Crystal  Space group  System  Method  Calculated band gap [eV]  experiment
CaScGa8  C2/m  -  DFT-PBE  0.0  -
ordered MoSe0.25Te1.75  P3m1  +1.5% biaxial strain in the (0001) plane  HSE06@PBE  0.7  -
cesium iron sulfide CsFeS2  Immm  +0.5% uniaxial strain along [010]  DFT-r2SCAN  1.4  -
MgZnO2  Ima2  -  PBE0@PBE  4.3  MgZnO2 (alloy, P63mc): band gap = 4.5 eV (film)